Calculated properties

We ran GGA-PBEsol on NbRu₃ (P6₃/mmc) and found that its wavenumber of the lowest-lying optical phonon at the Brillouin zone centre (negative if imaginary) is -44.02 1/cm. We ran r²SCAN on NbPd₂Zn₃ (P4mm) and found that its wavenumber of the lowest-lying optical phonon at the Brillouin zone centre (negative if imaginary) is 78.56 1/cm. We ran LDA on Ag₂Au₂SnSb (P4mm) and found that its heat of formation is -0.1 eV/atom. We ran vdW-DF-cx on YTiCu₂ (P4/mmm) and found that its total magnetic moment per atom is 0.2 Bohr magnetons per atom. We ran AM05 on wurtzite BeS (P63mc) (-1% biaxial strain in the (0001) plane) and found that its strain energy per atom is 2.121 meV per atom and its average in-plane stress (tensile positive) is -2.375 GPa. We ran optPBE-vdW on β-HgS (F4̄3m) and found that its calculated E_gap is 0.0 eV. In experiments on HgS (F-43m), the optical gap is 0.54 eV (film, absorption edge from transmission and reflection). When LiCa₂AgF₆ (R3) is calculated with GGA-PBEsol, the C33 is 65.58 GPa, the C44 is 21.53 GPa, the Poisson's ratio from the Hill-averaged bulk and shear moduli is 0.349, the longitudinal wave speed cL in a polycrystal is 4.774 km/s, the transverse acoustic velocity vT in polycrystalline form is 2.297 km/s and the Debye temperature from elastic constants is 319.0 K. When YAuZnAl₂ (I4mm) is calculated with HSE12s (remark: without LO-TO splitting), the maximum zone-center phonon frequency (no LO-TO splitting) is 297 1/cm. We ran LDA on CaMgIn (P4/nmm) (at 2 GPa) and found that its calculated E_gap is 0.0 eV. When HgZnSe₂ (P4̄m2) is calculated with PET-MAD-S 1.6+D3(BJ) (machine-learned potential), the arithmetic mean of the Voigt and Reuss shear moduli is 20.18 GPa, the Hill-averaged Young's modulus is 54.06 GPa, the C11 is 87.16 GPa, the C12 is 30.63 GPa, the C13 is 48.62 GPa and the C33 is 76.32 GPa. When NbS2 (R-3m) (-1% biaxial strain in the (0001) plane) is calculated with LDA, the density of states within about 0.2 eV of the Fermi energy is 0.593 states/eV per atom and the mean Fermi velocity ⟨vF⟩ is 4.405 10⁵ m/s. When Ba₂GeTe₂F₂ (P4̄m2) is calculated with HSE, the unit-cell parameter a is 4.474 Å, the c-axis lattice parameter is 10.30 Å, the ρ_calc is 5.160 g/cc and the average nearest-neighbor distance is 2.776 Å. When PdAuNiIn (Pmmm) is calculated with r²SCAN, the electron-phonon coupling constant λ is 0.126 and the electronic mean free path ℓ at 300 K is 21.77 nm. We ran r²SCAN on ScNbC₂ (R3̄m) and found that its (ρλ)_c is 29.76 10⁻¹⁶ Ω m². When TaNiSi (F4̄3m) (at 15 GPa) is calculated with HSE, the density of states within about 0.2 eV of the Fermi energy is 0.493 states/eV per atom and the mean Fermi velocity ⟨vF⟩ is 5.268 10⁵ m/s. When MgCdZn2O4 (Amm2) is calculated with r²SCAN (remark: without LO-TO splitting), the maximum zone-center phonon frequency (no LO-TO splitting) is 590 1/cm.